{"formula": "MnSe (manganese selenide)", "sg": "R-3m", "xc": "LAK", "magnetic moment [Bohr magnetons per atom]": 0.00}
{"formula": "FePdAs (iron palladium arsenide)", "sg": "P-62m", "xc": "PBE", "magnetic moment [Bohr magnetons per atom]": 0.92}
{"formula": "intermetallic RuCo5", "sg": "Amm2", "case": "-3% biaxial strain in the (100) plane", "xc": "PBEsol", "magnetic moment [Bohr magnetons per atom]": 1.05}
{"formula": "CuAl2-type CrSb2", "sg": "I4/mcm", "case": "spins ferromagnetic", "xc": "AM05", "magnetic moment [Bohr magnetons per atom]": 0.63, "experimental value": "CrSb2 (I4/mcm): saturation moment per atom = 0.4 μB (saturation moment)"}
{"formula": "MgCd2CoO4 (magnesium cadmium cobalt oxide)", "sg": "Cm", "xc": "PBEsol", "magnetic moment [Bohr magnetons per atom]": 0.00}
{"formula": "FeNiP (iron nickel phosphide)", "sg": "P-62m", "xc": "PBE", "magnetic moment [Bohr magnetons per atom]": 0.43}
{"formula": "Fe5Co4Ni", "sg": "P4/mmm", "case": "-0.5% biaxial strain in the (001) plane", "xc": "PBEsol", "magnetic moment [Bohr magnetons per atom]": 2.12, "experimental value": "unstrained Fe5Co4Ni (alloy, Im-3m): saturation moment per atom = 2.126 μB (300 K, VSM saturation at room temperature)"}
{"formula": "WTi3O8", "sg": "C2/m", "case": "-1% biaxial strain in the (001) plane", "xc": "r2SCAN", "magnetic moment [Bohr magnetons per atom]": 0.16}
{"formula": "intermetallic Co6Pd14Bi7", "sg": "R-3", "xc": "PBE", "magnetic moment [Bohr magnetons per atom]": 0.42}
{"formula": "YNiBi", "sg": "F-43m", "case": "on the lattice of YPdBi", "xc": "PBEsol", "magnetic moment [Bohr magnetons per atom]": 0.00}
{"formula": "LiFeF4 (lithium iron fluoride)", "sg": "I41/amd", "xc": "PBEsol", "remark": "not the ground state", "magnetic moment [Bohr magnetons per atom]": 0.83}
{"formula": "tetrataenite (FeNi)", "case": "-0.5% biaxial strain in the (001) plane", "xc": "WC", "magnetic moment [Bohr magnetons per atom]": 1.62, "experimental value": "unstrained Fe0.5Ni0.5 (alloy, Fm-3m): saturation moment per atom = 1.65 μB (magnetisation)"}
{"formula": "rock salt OSm", "xc": "LDA", "magnetic moment [Bohr magnetons per atom]": 2.88}
{"formula": "NaCoO2", "sg": "Pmmn", "case": "-1% uniaxial strain along [001]", "xc": "PBE", "magnetic moment [Bohr magnetons per atom]": 0.50}
{"formula": "intermetallic CoNiAl2", "sg": "Cmcm", "case": "+2% biaxial strain in the (001) plane", "xc": "LDA", "magnetic moment [Bohr magnetons per atom]": 0.00}
{"formula": "Fe4RhCo3", "sg": "P4/mmm", "case": "-3.6% biaxial strain in the (001) plane", "xc": "PBEsol", "magnetic moment [Bohr magnetons per atom]": 2.13}